Task: estimate the DFT-r2SCAN result for rhombohedral Zr$_2$VAl$_3$ (R$\bar{3}$m, rhombohedral) (-2.4% uniaxial strain along [0001]).
Answer: net magnetization 0.2 Bohr magnetons per atom

Task: estimate the r2SCAN-L result for ThSi2-type BaGe2 (I41/amd).
Answer: volume 28 Å³ per atom
In experiments on it, the volume is 27.76 Å³/atom (diffraction).

Q: What does DFT-HSE06 give for tetragonal CuAuCdSiTe$_4$ (I$\bar{4}$, tetragonal)?
A: The calculated bandgap is 0.9 eV.

Q: What does MACE-MPA-0 (machine-learned potential) give for Mo3Rh5 (Amm2)?
A: The volume is 15 Å³ per atom.

Task: estimate the AM05 result for monoclinic Pd$_5$Sn (C2/m, monoclinic) (+1.5% biaxial strain in the (010) plane).
Answer: average DOS within approximately ±0.2 eV of the Fermi level 0.756 states/eV per atom

Q: What does PET-MAD-S 1.6 (machine-learned potential) give for tetragonal Mg$_2$HgZnTe$_4$ (P$\bar{4}$m2, tetragonal) (remark: without LO-TO splitting)?
A: The highest optical phonon frequency at Γ is 292 cm-1.

Task: estimate the r2SCAN+SOC result for BaSrZn2SiSn (P3m1).
Answer: volume 28 Å³ per atom

Task: estimate the DFT-PBEsol result for rhombohedral LaBiTiAlO$_6$ (R3, rhombohedral).
Answer: volume 11 Å³ per atom

Q: What does PET-MAD-S 1.6 (machine-learned potential) give for tetragonal PtS (P4$_2$/mmc, tetragonal) (-3% biaxial strain in the (100) plane)?
A: The E$_{strained}$ − E$_{unstrained}$ is 31.08 meV per atom and the average of the two in-plane principal stresses (tension taken as positive) is -9.397 GPa.

Q: What does DFT-PBEsol give for tetragonal LaCo$_5$Al$_2$ (I4/mmm, tetragonal)?
A: The isotropic aggregate V$_S$ is 2.814 km s⁻¹ and the Debye characteristic temperature from elastic data is 401.0 K.

Task: estimate the DFT-PBEsol result for orthorhombic PbSn (Pmna, orthorhombic).
Answer: volume 38 Å³ per atom

Q: What does DFT-r2SCAN give for trigonal CaAu$_2$Se$_2$ (P$\bar{3}$m1, trigonal)?
A: The formation enthalpy is -0.7 eV/atom.

Task: estimate the DFT-PBEsol result for cubic PdCu$_4$Sn (F$\bar{4}$3m, cubic).
Answer: bulk modulus B 146 GPa

Task: estimate the DFT-HSE06 result for monoclinic CaCu$_2$Sn$_2$ (C2/m, monoclinic) (-0.5% uniaxial strain along [001]).
Answer: volume 21 Å³ per atom

Q: What does DFT-PBEsol give for orthorhombic AgSc$_2$In (Pmmm, orthorhombic)?
A: The bulk resistivity × MFP, basal plane is 15.68 10⁻¹⁶ Ω m² and the out-of-plane (c-axis) ρλ product is 13.20 10⁻¹⁶ Ω m².

Task: estimate the DFT-r2SCAN result for tetragonal NbRh (P4/mmm, tetragonal) (+1.6% biaxial strain in the (100) plane, other dimensions held).
Answer: average DOS within approximately ±0.2 eV of the Fermi level 0.823 states/eV per atom, ⟨v$_F$⟩ 6.119 10⁵ m/s, E$_{strained}$ − E$_{unstrained}$ 13.39 meV per atom and average of the two in-plane principal stresses (tension taken as positive) 8.283 GPa